r²SCANh predicts that Mg8Cd7ZnO16 in P-1, #2 has a total magnetic moment per atom of 0.00 μB per atom.

r²SCAN+rVV10 gives CuAuTe4 in P2/c, #13 a total magnetic moment per atom of 0.00 μB per atom.

r²SCAN+rVV10 predicts that aluminium monotelluride in P-3m1, #164 has a total magnetic moment per atom of 0.00 μB per atom.

r²SCAN predicts that MoPt2Si3 in Pmc21, #26 has a total magnetic moment per atom of 0.00 μB per atom.

HSE06 predicts that post-perovskite CaPtO3 has a total magnetic moment per atom of 0.00 μB per atom.

HSE06 gives Ra8In8O19 in Cm, #8 a total magnetic moment per atom of 0.00 μB per atom.

r²SCAN predicts that Mo3Si4 in I4/mmm, #139 has a total magnetic moment per atom of 0.00 μB per atom.

r²SCAN predicts that ZrNb5C4 in C2/m, #12 has a total magnetic moment per atom of 0.00 μB per atom.

HSE06+D3 predicts that BiInSe3 in R3m, #160 has a total magnetic moment per atom of 0.00 μB per atom.

r²SCAN gives Mg2Ir5B2As in P4/mbm, #127 a total magnetic moment per atom of 0.00 μB per atom.

r²SCAN predicts that Zr2Ta3Ga2Ge2 in P21/c, #14 has a total magnetic moment per atom of 0.00 μB per atom.

HSE06 gives LaSb3O9 in Cmcm, #63 a total magnetic moment per atom of 0.00 μB per atom.

r²SCAN+rVV10 predicts that Al2Te5 in C2/m, #12 has a total magnetic moment per atom of 0.00 μB per atom.

r²SCAN gives Rh4AlSi3 in R3, #146 a total magnetic moment per atom of 0.00 μB per atom.

optB86b-vdW gives CaBi4Te7 in P-3m1, #164 a total magnetic moment per atom of 0.00 μB per atom.

r²SCAN gives Hf2Nb2Rh in I4/mmm a total magnetic moment per atom of 0.00 μB per atom.

r²SCAN predicts that Zr3NiAs2 in Pnma, #62 has a total magnetic moment per atom of 0.00 μB per atom.

r²SCAN+rVV10 predicts that CaLa12Ni6 in Im-3, #204 has a total magnetic moment per atom of 0.10 μB per atom.

r²SCAN predicts that Gd3In in Pm-3m, #221 has a total magnetic moment per atom of 5.83 μB per atom.

r²SCAN+U+rVV10 predicts that MgSc2O4 in Fd-3m, #227 has a total magnetic moment per atom of 0.00 μB per atom.

HSE06 predicts that Cu2ZnSiSe3S in Cm, #8 has a total magnetic moment per atom of 0.00 μB per atom.

r²SCAN predicts that VMnCoGa in P-43m, #215 has a total magnetic moment per atom of 0.01 μB per atom. As measured, VMnCoGa (alloy, Fm-3m) has a saturation moment per atom of 0.0925 μB (5 K, magnetization).

r²SCAN+rVV10 predicts that Cu2MnSiTe4 in I-42m, #121 has a total magnetic moment per atom of 0.00 μB per atom.

r²SCAN+rVV10 predicts that Ag2BiO3 in Pnn2, #34 has a total magnetic moment per atom of 0.00 μB per atom.